According to GGA-PBEsol, MnCoPd3Fe3 (space group P-4m2) has a net moment of 1.83 μB/atom.
According to HSE, Sr2FeTaO6 (space group P4/mmm) has a net moment of 0.50 μB/atom.
According to vdW-DF-cx, manganese silicon nitride (space group Pna2_1) (spins alternating (001) planes) has a net moment of 0.00 μB/atom.
At the GGA-PBE level, CoNi2Cu (space group C2/m) (-2% biaxial strain in the (001) plane) shows a net moment of 0.68 μB/atom.
According to DFT-LDA, FeCoNi (space group Imm2) (+1% biaxial strain in the (001) plane) has a net moment of 1.59 μB/atom. Experimentally, unstrained Fe0.333Co0.333Ni0.333 (alloy, Fm-3m) has a saturation moment per atom of 1.702 μB (5 K, SQUID magnetometry).
According to HSE, chromium tantalate (space group Cmmm) has a net moment of 0.50 μB/atom.
According to GGA-PBEsol, MgNiTi2O6 (space group R3) (+1% biaxial strain in the (0001) plane) has a net moment of 0.20 μB/atom.
At the r²SCAN level, Ba2TiCrO6 (space group P3m1) shows a net moment of 0.20 μB/atom.
At the SCAN level, B2 CoFe (space group Pm-3m) shows a net moment of 2.39 μB/atom. Measurements on it find a saturation moment per atom of 2.35 μB (CsCl type (B2), atomically ordered).
According to GGA-PBE, brunogeierite (GeFe2O4) has a net moment of 1.14 μB/atom.
At the LAK level, CdNiO2 (space group R-3m) shows a net moment of 0.50 μB/atom.
At the GGA-PBE level, GaFeO3 (space group R32) (remark: not the ground state) shows a net moment of 1.00 μB/atom. When GaFeO3 (orthorhombic Pc2_1n, Pna21) is measured, the saturation moment per atom is 0.09 μB (ceramic, 5 K, vibrating sample magnetometry).
At the GGA-PBE level, Co3NiPt4 (space group Im-3m) (on the lattice of Co3NiFe4) shows a net moment of 0.68 μB/atom.
According to GGA-PBE, Na4IrO4 (space group I4/m) (-3.6% uniaxial strain along [110]) has a net moment of 0.33 μB/atom.
At the rev-vdW-DF2 level, Mn2Ge2Se3Te (space group Pm) shows a net moment of 1.20 μB/atom.
According to GGA-PBE, MnAuCoNi5 (space group Pmmm) has a net moment of 0.94 μB/atom.